First-principles data

Q: What does DFT-PBE give for rhombohedral Mg4CuO5 [No. 166]?
A: The electronic DOS in a window of about ±0.2 eV centered on the Fermi energy is 0.422 states/eV per atom, the spin polarization ratio near the Fermi energy is -100 % and the maximum spin magnetic moment on a single atom is 0.622 Bohr magnetons.

Q: What does PBE0@PBE give for monoclinic In3P2As [No. 9] (uniaxially strained by +1% along [001])?
A: The calculated minimum vertical band gap is 1.542 eV.

Task: estimate the DFT-PBEsol result for beta-gallium mononitride.
Answer: cell length a 4.496 Å, calculated density 6.117 g cm⁻³, average nearest-neighbor distance ⟨d_NN⟩ 1.947 Å, minimum first-shell coordination distance d_min of Ga 1.947 Å and distance from Ga to its farthest first-shell neighbor 1.947 Å
In experiments on it, a = 4.49 Å (zincblende) and the density is 6.095 g/cm³ (zincblende).

Q: What does DFT-PBEsol give for rhombohedral SnZnTe2 [No. 166] (at 3 gigapascals)?
A: The cell length a is 4.127 Å, the c is 20.49 Å, the calculated density is 7.240 g cm⁻³ and the average nearest-neighbor distance ⟨d_NN⟩ is 2.880 Å.

Task: estimate the DFT-PBE result for orthorhombic LiHS (lithium bisulfide) [No. 26] (uniaxially strained by -1% along [010]).
Answer: calculated minimum vertical band gap 3.536 eV

Q: What does DFT-PBE give for hexagonal CdGeAs4P2 [No. 187]?
A: The calculated electronic band gap is 0.00 eV.

Q: What does hybrid DFT (HSE06) give for NaCrO2 [C2/m] (+3% uniaxial strain along [001])?
A: The calculated electronic band gap is 4.74 eV.

Task: estimate the MACE-MPA-0 (machine-learned potential) result for monoclinic RbAu3S2 [No. 12].
Answer: lowest zone-center optical phonon frequency (negative if imaginary) 15.91 1/cm

Q: What does DFT (r2SCAN) give for monoclinic ordered AlP0.2As0.8 [No. 8]?
A: The volume per atom is 22.4 Å³/atom.

Task: estimate the vdW-DF-cx result for elpasolite cesium lithium lanthanum chloride [No. 225] (+0.75% [001]/[110] shear strain).
Answer: E(ε) − E(0) 0.060 meV atom⁻¹ and τ 0.086 GPa

Task: estimate the DFT-PBE result for orthorhombic ordered Zr0.5Ti4.5Ge3 [No. 38] (+1.6% equibiaxial strain in (010)).
Answer: volume per atom 17.0 Å³/atom

Q: What does PBE+D3(BJ) give for rhombohedral Mg3SiO5 [No. 160] (remark: doubtful: it includes the strain energy of another functional's geometry)?
A: The formation enthalpy is -2.66 eV atom⁻¹.

Q: What does DFT (r2SCAN) give for tetragonal SrZnF4 [No. 123] (remark: doubtful: it includes the strain energy of another functional's geometry)?
A: The formation enthalpy is -3.26 eV atom⁻¹.

Q: What does DFT-PBE give for hexagonal MoN (molybdenum mononitride) [No. 194] (+2% equibiaxial strain in (0001))?
A: The volume per atom is 10.4 Å³/atom.
Measurements on unstrained MoN (P63mc) find a volume of 10.01 Å³/atom (diffraction).

Task: estimate the DFT-PBEsol result for trigonal Co3NiSiPb [No. 156] (uniaxially strained by -1% along [0001]).
Answer: electronic DOS in a window of about ±0.2 eV centered on the Fermi energy 1.211 states/eV per atom, spin polarization ratio near the Fermi energy -43.73 %, maximum spin magnetic moment on a single atom 0.854 Bohr magnetons, E(ε) − E(0) 0.430 meV atom⁻¹ and applied uniaxial stress (σ > 0 for tension) -0.673 GPa

Q: What does PET-OMAD-S+D3(BJ) (machine-learned potential) give for hexagonal Ge3Hf3N8 [No. 174]?
A: The volume per atom is 14.3 Å³/atom.

Q: What does DFT-PBEsol give for monoclinic KNaTiO3 [No. 15]?
A: The calculated minimum vertical band gap is 3.684 eV.

Task: estimate the DFT-PBE result for rhombohedral KCrSe2 [No. 166] (+1.5% equibiaxial strain in (0001)).
Answer: maximum spin magnetic moment on a single atom 3.062 Bohr magnetons, E(ε) − E(0) 3.028 meV atom⁻¹ and average in-plane stress (σ_xx + σ_yy)/2 (tensile > 0) 1.376 GPa

Q: What does WC give for hexagonal ordered CuS0.5Se0.5 [No. 187]?
A: The volume per atom is 18.4 Å³/atom.

Q: What does MS2 give for Ga3AlAs4 [Pmm2] (+2% biaxial strain in the (100) plane)?
A: The harmonic mean of the directional hole effective masses is 0.142 mₑ.

Task: estimate the GFN1-xTB (tight binding) result for InGaAlP3 [P3m1].
Answer: G_VRH 32.92 GPa, Young's modulus E in the Hill approximation 85.50 GPa, single-crystal elastic constant C11 118.0 GPa, single-crystal elastic constant C12 47.53 GPa, single-crystal elastic constant C13 42.84 GPa and single-crystal elastic constant C33 134.4 GPa

Q: What does optB88-vdW give for cubic LiRh2As [No. 225] (remark: without LO-TO splitting)?
A: The highest optical phonon frequency at Γ is 415 1/cm.

Task: estimate the rev-vdW-DF2 result for tetragonal WSi2 [I4/mmm].
Answer: electronic DOS in a window of about ±0.2 eV centered on the Fermi energy 0.092 states/eV per atom

Q: What does DFT-PBEsol give for rhombohedral PbGe4Se3Te2 [No. 160] (-1.2% equibiaxial strain in (0001))?
A: The E(ε) − E(0) is 2.249 meV atom⁻¹ and the average in-plane stress (σ_xx + σ_yy)/2 (tensile > 0) is -1.176 GPa.

Q: What does MACE-MPA-0 (machine-learned potential) give for β-NiZn [No. 221] (uniaxially strained by -1.2% along [001])?
A: The volume per atom is 12.1 Å³/atom.
Experiment gives unstrained NiZn (Pm-3m) a volume of 12.30 Å³/atom (diffraction).

Q: What does DFT-PBE give for hexagonal BaCuP [No. 194] (remark: doubtful: it includes the strain energy of another functional's geometry)?
A: The formation enthalpy is -0.74 eV atom⁻¹.

Task: estimate the DFT (LDA) result for rhombohedral NaAgNb2O6 [No. 146] (remark: doubtful).
Answer: harmonic mean of the directional hole effective masses 2.022 mₑ

Q: What does revPBE+D3(BJ) give for Rb2AgInCl6 double perovskite [No. 225]?
A: The calculated electronic band gap is 0.97 eV.

Q: What does DFT-PBE give for Fe7Co4Ni3 [P4/mmm] (-2% uniaxial strain along [001])?
A: The volume per atom is 11.5 Å³/atom.

Task: estimate the MACE-MPA-0 (machine-learned potential) result for rhombohedral GaBP2 [No. 160] (+1% strain along the [0001] axis, no transverse cell relaxation).
Answer: lowest zone-center optical phonon frequency (negative if imaginary) 119.5 1/cm

Q: What does MS2 give for orthorhombic Co2CSe [No. 31]?
A: The electronic DOS in a window of about ±0.2 eV centered on the Fermi energy is 0.639 states/eV per atom.

Task: estimate the DFT-PBEsol result for a free-standing 2D crystal of TaSnSe4.
Answer: WF 5.33 eV